Calculated properties

Co4MgCaO8 [Amm2, No. 38]
functional: PET-OMat-S (machine-learned potential)
volume: 9 Å³/atom

InSe [R3m, No. 160]
functional: SevenNet-l3i5+D3(BJ) (machine-learned potential)
volume: 30 Å³/atom

Li3Sb [Immm, No. 71]
functional: vdW-DF2
volume: 19 Å³/atom
experiment: Li3Sb (Fm-3m): volume 17.64 Å³/atom (diffraction)

Ni2GeSi [Pmn21, No. 31]
functional: PET-OMat-S (machine-learned potential)
volume: 13 Å³/atom

Ba2N [R-3m, No. 166]
functional: MACE-MPA-0 (machine-learned potential)
volume: 36 Å³/atom
experiment: volume 35.03 Å³/atom (293 K, diffraction)

InCl [Cmcm, No. 63]
functional: r²SCAN
volume: 29 Å³/atom
experiment: InCl (P213): volume 29.56 Å³/atom (diffraction)

Al3Ga2InN6 [Cm, No. 8]
functional: SCAN
volume: 11 Å³/atom

SnSi2 [Cm, No. 8]
functional: r²SCAN
volume: 25 Å³/atom

TaKS3 [R3m, No. 160]
functional: PBEsol
volume: 23 Å³/atom

La5YTa2O14 [C2/m]
functional: PBEsol
volume: 14 Å³/atom

ZrO2 [Pca21]
functional: r2SCAN+D3(BJ)-ATM
volume: 11 Å³/atom
experiment: volume 11.28 Å³/atom (diffraction)

rutile TiO2
functional: Buckingham (force field)
volume: 10 Å³/atom
experiment: volume 10.40 Å³/atom (diffraction)